According to MACE-MPA-0 (machine-learned potential), MoCrTaC3 [P3m1, #156] (-2% biaxial strain parallel to (0001)) has an elastic strain energy of 14.55 meV atom⁻¹ and a mean in-plane stress (negative in compression) of -12.01 GPa.
According to PET-OMAD-S (machine-learned potential), InScYN3 [Imm2, #44] (-1.6% biaxial strain parallel to (001)) has an elastic strain energy of 7.471 meV atom⁻¹ and a mean in-plane stress (negative in compression) of -5.977 GPa.
According to PBE, B2 AlRh [Pm-3m, #221] (under 15 GPa) has a calculated band-gap energy of 0.00 eV.
At the PBEsol level, GePb5 [I-4m2, #119] (under 1 GPa) shows a unit-cell parameter a of 4.666 Å, a lattice constant c of 20.27 Å, a D_calc of 8.342 g/cc and a ⟨dNN⟩ of 2.851 Å.
According to PET-OMat-S (machine-learned potential), AlFe2Mn [I4/mmm, #139] has a V/N of 11.5 Å³ per atom.
At the PET-OMat-S (machine-learned potential) level, Ca2TiCoO6 [P4/mmm] shows a G_Hill of 87.37 GPa, a modulus of elasticity (Hill average) of 220.2 GPa, a single-crystal elastic constant C11 of 280.8 GPa, a single-crystal elastic constant C12 of 90.38 GPa, a single-crystal elastic constant C13 of 96.85 GPa and a single-crystal elastic constant C33 of 247.8 GPa.
At the PET-OMat-S (machine-learned potential) level, NiPdPtFe [Pmmm, #47] shows a lowest zone-center optical phonon frequency (negative if imaginary) of 113.8 cm⁻¹.
At the PBEsol level, ordered CsTa0.5Nb0.5O3 [Pmm2, #25] shows a total (electronic + ionic) dielectric constant of 21.4.
At the HSE06@PBE level, Li5SbO5 [C2/m, #12] (-3% [001] uniaxial strain) shows a calculated minimum direct band gap of 5.189 eV.
According to PBEsol, Ta2CaO6 [P42/mnm, #136] has an orientationally averaged effective hole mass (harmonic average) of 2.487 m0.
According to r²SCAN, AlCuNb2 [Pmmm, #47] (+2% biaxial strain parallel to (001)) has a DOS near EF (about ±0.2 eV) of 0.644 states/eV per atom, an average vF of 3.853 10⁵ m/s and a mean in-plane stress (negative in compression) of 4.888 GPa.
According to r²SCAN, VTaSe4 [P-6m2] (-1.6% biaxial strain in the (0001) plane) has a net spin moment of 0.15 μB/atom.
According to PET-MAD-S 1.6 (machine-learned potential), ZrPb2GeN4 [Cm, #8] (-3% biaxial strain parallel to (100)) has an elastic strain energy of 13.47 meV atom⁻¹ and a mean in-plane stress (negative in compression) of -4.450 GPa.
At the AM05 level, NbCrN2 [Fd-3m, #227] shows a net spin moment of 0.53 μB/atom.
According to r²SCAN, MnO2 [P42nm, #102] has a unit-cell parameter a of 4.389 Å, a lattice constant c of 2.858 Å, a D_calc of 5.245 g/cc, a ⟨dNN⟩ of 1.861 Å, a minimum first-shell distance around Mn of 1.861 Å and a longest Mn bond length in the first coordination shell of 1.895 Å. Measurements on MnO2 (pyrolusite, P42/mnm) find a density of 5 g/cm³.
According to r²SCAN, tetragonal BaTiO3 [P4mm] (+0.5% uniaxial strain along [100]) has a lattice constant c of 4.075 Å, a D_calc of 5.973 g/cc, a ⟨dNN⟩ of 2.097 Å, a minimum first-shell distance around Ti of 1.845 Å, a longest Ti bond length in the first coordination shell of 2.005 Å and a mean strain normal to the load axis of -0.185 %. Experimentally, unstrained BaTiO3 (P4mm) has a density of 6.08 g/cm³. Experimentally, unstrained BaTiO3 (tetragonal perovskite, P4mm) has a = 3.992, c = 4.036 Å (298 K).
At the r2SCAN+rVV10 level, MoMnPAs [P3m1, #156] (remark: not the ground state; doubtful: it includes the strain energy of another functional's geometry) shows an E_form of -0.42 eV atom⁻¹.
At the HSE06@PBE level, ordered ZnGa0.5In1.5O4 [R-3m, #166] (+1.2% biaxial strain parallel to (0001)) shows a calculated minimum direct band gap of 2.888 eV.
At the r²SCAN level, Ga4N2PAs [I-42m, #121] (+3% biaxial strain parallel to (110)) shows a unit-cell parameter a of 5.089 Å, a lattice constant c of 10.33 Å, a D_calc of 5.129 g/cc, a ⟨dNN⟩ of 2.146 Å, a minimum first-shell distance around N of 2.061 Å and a longest N bond length in the first coordination shell of 2.116 Å.
According to LDA, ordered AlTe0.25Se0.5S0.25 [P3m1, #156] has an E_form of -0.62 eV atom⁻¹.
At the PBEsol level, cubic Laves phase Zn2Hf shows a unit-cell parameter a of 7.231 Å, a D_calc of 10.87 g/cc, a ⟨dNN⟩ of 2.704 Å, a minimum first-shell distance around Zn of 2.556 Å and a longest Zn bond length in the first coordination shell of 2.556 Å. In experiments on Zn2Hf (Fd-3m), a = 7.32 Å (diffraction).
According to SevenNet-0 (machine-learned potential), L12 GaPt3 has a lowest zone-center optical phonon frequency (negative if imaginary) of 52.01 cm⁻¹.
According to SCAN, a freestanding sheet of CrCl3 (remark: doubtful: it includes the strain energy of another functional's geometry) has an E_form of -1.57 eV atom⁻¹.
At the PBEsol+D3 level, Cd2HgSeTe2 [I-4m2] (remark: without LO-TO splitting) shows a highest optical phonon frequency at Γ of 188 cm⁻¹.
According to PET-OMat-S (machine-learned potential), LiFeNbO4 [Imma] has a V/N of 12.1 Å³ per atom.
At the SevenNet-0 (machine-learned potential) level, ordered InGa0.5Al0.5O3 [R3, #146] shows a single-crystal elastic constant C44 of 57.49 GPa, a Poisson's ratio (Voigt–Reuss–Hill average) of 0.310, an isotropic aggregate VP of 6.238 km/s, a transverse elastic wave velocity in the polycrystal of 3.272 km/s and a θD from elastic constants of 489.0 K.
At the GLLB-SC level, Ge2As2Te5 [P-3m1, #164] (+1% [11-20] uniaxial strain) shows an electron band mass of 0.07 m0.
According to PET-OMat-S (machine-learned potential), PtCsRbI6 [F-43m, #216] has a G_Hill of 4.17 GPa, a modulus of elasticity (Hill average) of 10.85 GPa, a single-crystal elastic constant C11 of 12.72 GPa, a single-crystal elastic constant C12 of 7.36 GPa, a single-crystal elastic constant C44 of 5.60 GPa and a Poisson's ratio (Voigt–Reuss–Hill average) of 0.302.
At the Stillinger-Weber (force field) level, Zn3STe2 [C222, #21] (-1.2% biaxial strain parallel to (001)) shows an elastic strain energy of 2.543 meV atom⁻¹ and a mean in-plane stress (negative in compression) of -1.368 GPa.
At the PBE level, Ir3PdGeSi [Pmma, #51] (under 12 GPa) shows a V/N of 13.9 Å³ per atom.
According to r²SCAN, ordered Ba0.5Ca0.5ZrO3 [P4/mmm, #123] has a D_calc of 5.266 g/cc, a ⟨dNN⟩ of 2.236 Å, a unit-cell parameter a of 4.158 Å, a lattice constant c of 8.312 Å and an average distance from the Ba site to its 12 nearest neighbors of 2.983 Å.
At the GFN1-xTB (tight binding) level, CrMo3S4Se4 [P3m1, #156] (-1.6% [11-20] uniaxial strain) (remark: doubtful: it relaxed to a cell whose proportions differ from the given one's by over 8%) shows a V/N of 17.8 Å³ per atom.